DFT results

Crystal	Space group	System	Functional	Remark	Result	experimental value
tantalum monophosphide	No. 109	under uniaxial strain of -3% in the [100] direction	PBEsol	-	calculated bandgap 0.0 eV	unstrained TaP (I41md): band gap 0 eV (metallic, no gap)
AlAuCu2	No. 225	under 2.5 GPa pressure	r²SCAN	without LO-TO splitting	highest Γ-point phonon frequency 249 cm⁻¹	-
HFeSe2	No. 58	+2% biaxial strain parallel to (001)	PW91	-	calculated bandgap 0.0 eV	-
alpha-tungsten silicide	-	-	r²SCAN	-	DOS near E_F (about ±0.2 eV) 0.069 states/eV per atom; relative total energy (P6222 phase taken as zero) -73.27 meV atom⁻¹	-
wurtzite GaP	P63mc	-	PW91	-	average electron effective mass 0.18 m0	GaP (F-43m): electron mass 0.25 m_e (n-type, cyclotron mass, B along [100], pulsed-field cyclotron resonance)
Al2BiLa3O9	No. 123	-	MACE-MPA-0 (machine-learned potential)	-	atomic volume 13 Å^3/atom	-
PAsO4	No. 62	-3% biaxial strain parallel to (100)	LDA	-	hole effective mass (harmonic mean over directions) 2.374 m0; strain-induced change in total energy 10.85 meV atom⁻¹; avg. in-plane stress (+ = tension) -5.062 GPa	-
MnCuSb	No. 119	-	PBEsol	-	magnetic moment 0.0 μB/atom	-
layered alpha-lithium aluminium oxide	-	+0.5% biaxial strain parallel to (11-20)	PBEsol	-	strain-induced change in total energy 0.430 meV atom⁻¹; avg. in-plane stress (+ = tension) 1.681 GPa	-
Ni2CuSb	Fm-3m	-	PBE	-	enthalpy of formation -0.1 eV/atom	-
NiPtMnFe	No. 47	-	PET-OMat-S (machine-learned potential)	not the ground state; without LO-TO splitting	highest Γ-point phonon frequency 262 cm⁻¹	-
VNb2HfC4	No. 160	-1% biaxial strain parallel to (0001)	PBE	-	atomic volume 11 Å^3/atom	-
SnSiO3	No. 8	-	SevenNet-l3i5+D3(BJ) (machine-learned potential)	without LO-TO splitting	highest Γ-point phonon frequency 1043 cm⁻¹	-
cubic barium difluoride	No. 225	-	PBE	-	lowest Γ-point phonon frequency excluding acoustic modes (imaginary reported as negative) 166.4 cm⁻¹; mean electronic dielectric constant ε_∞ 2.328; direction-averaged n(0) 1.526; Δn (n_e − n_o) 0.000	electronic permittivity 2.157 (fluorite, 80 K), refractive index 1.45 (IR window material)
InAl2Sb3	P1	-	r²SCAN	-	atomic volume 31 Å^3/atom	-
Na5FBr4	No. 139	-	PBEsol	-	atomic volume 26 Å^3/atom	-
zircon-type ZrSiO4	-	under uniaxial strain of -3% in the [110] direction	rigid-ion Morse (force field)	-	atomic volume 11 Å^3/atom	unstrained ZrSiO4 (I41/amd): volume 10.94 Å³/atom (diffraction)
ordered Zr0.75Ti0.25O2	No. 121	+1.5% biaxial strain parallel to (001)	PBE	-	lattice parameter a 5.146 Å; cell parameter along the c axis 10.46 Å; density ρ 5.388 g/cc; average nearest-neighbour interatomic distance 2.004 Å; shortest Ti nearest-neighbour distance 1.868 Å; d_max from Ti to its first coordination shell 1.868 Å	-
Al3YLa2O9	No. 65	+1.6% biaxial strain parallel to (001)	PBEsol	-	lattice parameter a 5.378 Å; unit-cell edge length b 16.12 Å; cell parameter along the c axis 3.699 Å; density ρ 6.129 g/cc; average nearest-neighbour interatomic distance 2.030 Å; shortest Al nearest-neighbour distance 1.850 Å	-
Al4ZnMnTe8	No. 5	-	MACE-MPA-0 (machine-learned potential)	-	lowest Γ-point phonon frequency excluding acoustic modes (imaginary reported as negative) 43.06 cm⁻¹	-
GeSb2S2Te2	No. 166	-	rev-vdW-DF2	-	calculated bandgap 0.0 eV	-
ZrSnSr2O6	No. 225	-	PBEsol	-	enthalpy of formation -2.8 eV/atom	-
ordered Ge0.5Si0.5O2	No. 20	under uniaxial strain of -1% in the [001] direction	PBE	-	strain-induced change in total energy 0.365 meV atom⁻¹; applied uniaxial stress (σ > 0 for tension) -0.444 GPa	-
AlGaBiInSb4	No. 39	-3% biaxial strain parallel to (100)	PET-OMat-S (machine-learned potential)	-	atomic volume 35 Å^3/atom	-